DFT-HSE06 predicts that orthorhombic AuCuO (Cmme, orthorhombic) (at p = 6 GPa) has a theoretical Eg (direct) of 0.920 eV. mBJ gives trigonal In2Ga3AlN6 (P3m1, trigonal) a theoretical Eg (direct) of 1.694 eV. As measured, Cd0.25Zn0.75O (alloy, P63mc) has a band gap of 2.46 eV (film, near-band-edge luminescence). DFT-PBE gives orthorhombic ordered Cd0.25Zn0.75O (Amm2, orthorhombic) (+4.5% biaxial strain parallel to (001), zero out-of-plane strain) a theoretical Eg (direct) of 0.159 eV. LAK predicts that trigonal W3MoS2Se6 (P3m1, trigonal) (-3% strain along [1-100], no Poisson relaxation) has a theoretical Eg (direct) of 1.296 eV. HSE06@PBE predicts that orthorhombic ordered Sn0.5Ge0.5Se (Pmc21, orthorhombic) has a theoretical Eg (direct) of 1.445 eV. When Mg3P2 (Ia-3) is measured, the band gap is 1.6 eV (approximate value). GW (G₀W₀@PBE) predicts that cubic Mg3P2 (Pn-3m, cubic) has a theoretical Eg (direct) of 1.834 eV. DFT-HSE06 predicts that orthorhombic W2MoSi6 (C222, orthorhombic) (uniaxial strain ε = +3% along [100]) has a theoretical Eg (direct) of 0.963 eV. DFT-r2SCAN predicts that tetragonal ZrGeO4 (I-4m2, tetragonal) (+1.5% (110) biaxial strain) has a theoretical Eg (direct) of 3.786 eV. PBE0@PBE gives tetragonal ordered Zr0.5Hf0.5S2 (P-4m2, tetragonal) a theoretical Eg (direct) of 2.568 eV. BLYP gives Mg2ZnO3 (P-3m1) (-3.6% uniaxial strain along [0001]) a theoretical Eg (direct) of 3.170 eV. DFT-PBE predicts that orthorhombic HfZr2SnO8 (Pmm2, orthorhombic) has a theoretical Eg (direct) of 2.571 eV. DFT-HSE06 predicts that monoclinic In2GaAlN4 (Pm, monoclinic) has a theoretical Eg (direct) of 1.644 eV.